formula, space group, system, functional, result, expt.
ordered Sc0.75Ga0.25N, "R-3m, no. 166", -, GGA-PBE, lattice constant a 3.170 Å; lattice constant c 30.59 Å, -
MgI2, -, "Br-on-I substitution (Br_I) in a sheet, site fraction 1/24", GGA-PBE, lattice constant a 4.188 Å; height between the outermost atoms 3.416 Å; mean distance from the doped site to its 3 nearest neighbours 2.740 Å; change in area per atom -0.625 %, -
MgPbZr2S6, "Pm, no. 6", -, GGA-PBEsol, lattice constant a 4.325 Å; lattice constant b 9.963 Å; lattice constant c 6.290 Å, -
orthorhombic MgSiN2, Pna21, -, GGA-PBE, lattice constant a 5.309 Å; lattice constant b 6.495 Å; lattice constant c 5.027 Å, "a = 5.271, b = 6.469, c = 4.984 Å (10 K, time-of-flight neutron powder diffraction, on the paper's own axes)"
Ge2Sn3SiN8, Pm, "C substituting for N (site 3 of 8), 12.5% C", r²SCAN, lattice constant a 8.489 Å; lattice constant b 3.250 Å; lattice constant c 8.466 Å; mean distance from the doped site to its 3 nearest neighbours 1.930 Å; change in volume per atom 1.810 %, -
ordered AlP0.2As0.8, "R3m, no. 160", -, r²SCAN, lattice constant a 3.984 Å; lattice constant c 48.81 Å, -
Ti4CN3, "R-3m, no. 166", -, GGA-PBE, lattice constant a 3.019 Å; lattice constant c 29.61 Å, -
RuCoCu2, "P3m1, no. 156", -, GGA-PBEsol, lattice constant a 2.573 Å; lattice constant c 8.222 Å; density 10.11 g/cm³; mean distance to the nearest neighbour 2.491 Å; shortest distance between two atoms 2.463 Å, -
RuCoNi2Si8, "P2/m, no. 10", -, GGA-PBE, lattice constant a 6.750 Å; lattice constant b 3.837 Å; lattice constant c 6.750 Å, -
Mg2Cu3Zn, R-3m, -, GGA-PBE, lattice constant a 5.064 Å; lattice constant c 12.17 Å, -
alpha-Pt2Si, -, "Ge-on-Si substitution (Ge_Si), site fraction 1/8", GGA-PBEsol, lattice constant a 3.937 Å; lattice constant c 5.976 Å; mean distance from the doped site to its 8 nearest neighbours 2.514 Å; change in volume per atom 0.912 %, -
WMoGe2Si2, "P4mm, no. 99", -, GGA-PBE, lattice constant a 3.282 Å; lattice constant c 8.083 Å; density 9.177 g/cm³; mean distance to the nearest neighbour 2.643 Å; shortest distance between two atoms 2.630 Å, -
AlN, "P-6m2, no. 187", -, rVV10, lattice constant a 3.147 Å; lattice constant c 5.998 Å; density 2.647 g/cm³; mean distance to the nearest neighbour 1.817 Å; mean spacing of the layers 2.999 Å, "AlN (hexagonal, P63mc): density = 3.255 g/cm³ (298 K)"
TiSiO4, Cmmm, -, GGA-PBEsol, lattice constant a 6.239 Å; lattice constant b 6.294 Å; lattice constant c 2.786 Å, -
ordered In2S2.5Se0.5, "C2, no. 5", "Ge-on-In substitution (Ge_In) (site 2 of 2), site fraction 1/16", r²SCAN, lattice constant a 11.53 Å; lattice constant b 6.625 Å; lattice constant c 7.139 Å; mean distance from the doped site to its 6 nearest neighbours 2.590 Å; change in volume per atom -0.405 %, -
ordered Ga0.5Al0.5Sb, "P3m1, no. 156", "Mg-on-Al substitution (Mg_Al) (site 1 of 3), site fraction 1/12", GGA-PBEsol, lattice constant a 4.343 Å; lattice constant c 21.29 Å; mean distance from the doped site to its 4 nearest neighbours 2.733 Å; change in volume per atom 0.500 %, -